Computed values

LuFClI [R3m, #160] by r²SCAN+D3(BJ) -> shear modulus (VRH average) 15.46 GPa, VRH Young's modulus 40.00 GPa, elastic tensor component C11 107.0 GPa, elastic tensor component C12 51.91 GPa, elastic tensor component C13 7.57 GPa
Zn5Se3STe [Cm, #8], biaxially strained by +2% in the (001) plane by evGW0@r²SCAN -> theoretical E_gap 2.46 eV
Cs2NaAlCl6 [Fm-3m, #225] by r²SCAN+D3(BJ) -> cell volume per atom 26.6 Å³/atom
Hf2RuNi [P4/mmm, #123], at the lattice parameters of Hf2RuRh by LDA+SOC -> density of states N(E) averaged over approximately EF ± 0.2 eV 0.735 states/eV per atom, Fermi velocity averaged over the Fermi surface 3.752 10⁵ m/s
MoC [Cmcm, #63], pressurized to 4 GPa by HSE12 -> lowest optical phonon frequency at Γ (imaginary shown as negative) 137.7 cm⁻¹
Cd2STe [P-4m2, #115], under uniaxial strain of +3.6% in the [100] direction by PBEsol on HSE06 bands + spin-orbit coupling (remark: doubtful) -> orientation-averaged electron mobility at room temperature 639.5 cm2/V·s, electron mobility μe in the loading direction at room temperature 636.1 cm2/V·s, mean electron mobility transverse to the applied stress at room temperature 641.2 cm2/V·s, one-third of the trace of the hole mobility tensor at room temperature 77.31 cm2/V·s, μh along the stress axis at room temperature 47.25 cm2/V·s, mean transverse hole mobility μh (⊥ loading axis, T = 300 K) 92.34 cm2/V·s
TiSn3C4 [R3m, #160] by SCAN+rVV10 -> theoretical E_gap 1.16 eV
CaYAgTe3 [Cmcm, #63] by TASK -> electron band mass 0.73 m_e
MgCN2 [Pnma, #62], pressurized to 3 GPa by DFT (r2SCAN) -> longest N–X distance (X = first-shell neighbor) 1.228 Å, volumetric strain -3.031 %
SrCaMg4Si2Sn2 [Amm2, #38] by DFT (r2SCAN) -> theoretical density 3.485 g/cm³, mean nearest-neighbor separation 2.845 Å, unit-cell parameter a 6.468 Å, lattice parameter b 6.472 Å, c lattice constant 11.80 Å, mean Si-site bond distance (CN = 5) 2.711 Å
ZnSiN2 [R3m, #160], biaxially strained by -0.5% in the (10-10) plane by PET-OMat-S+D3(BJ) (machine-learned potential) -> cell volume per atom 10.4 Å³/atom
H2AlI5 [P1, #1] by rVV10 -> electron band mass 0.93 m_e
cubic ScF3 by DFT (r2SCAN) -> cell volume per atom 16.4 Å³/atom; vs measured: volume 16.15 Å³/atom (300 K, diffraction)
C [Fd-3m], -2.4% biaxial strain in the (110) plane by CAM-B3LYP -> theoretical lowest direct band-gap energy E_dir 9.859 eV, elastic strain energy 28.30 meV/atom, mean in-plane stress σ∥ (positive = tensile) -34.73 GPa; vs measured: unstrained C (Fd-3m): smallest direct gap 7.3 eV (ultraviolet reflectance with Kramers-Kronig analysis)
BaSrAg [I4mm, #107] by DFT (r2SCAN) (remark: doubtful) -> Fermi velocity averaged over the Fermi surface 3.721 10⁵ m/s
cubic TiC, under uniaxial strain of +2% in the [111] direction by hybrid DFT (HSE06) -> theoretical E_gap 0.00 eV